Computed values

[DFT-PBEsol] Ba3ZrTi2O9 (P4/mmm), -3.6% biaxial strain in the (001) plane: volume = 12.6 Å³/atom
[PET-OMat-S (machine-learned potential)] O₈Ti₃Zr (C222): volume = 12.4 Å³/atom
[PET-OMat-S (machine-learned potential)] MgMn₂Se₃ (Cmcm), -1.5% biaxial strain in the (001) plane: volume = 20.1 Å³/atom
[DFT-PBE] CdHg₄S₅ (R3m): volume = 27.0 Å³/atom
[DFT-PBE] Br₂CdHNa (Pmmm), at 5 GPa: volume = 20.4 Å³/atom
[rev-vdW-DF2] Mo2STe3 (P3m1), +1% biaxial strain in the (0001) plane: volume = 23.6 Å³/atom
[DFT-PBE] Cs2PtCl6 (Fm-3m): volume = 32.9 Å³/atom; vs experimental value: volume = 29.41 Å³/atom (diffraction)
[DFT (LDA)] AsHSr₂ (P4/mmm), -3% biaxial strain in the (001) plane: volume = 23.6 Å³/atom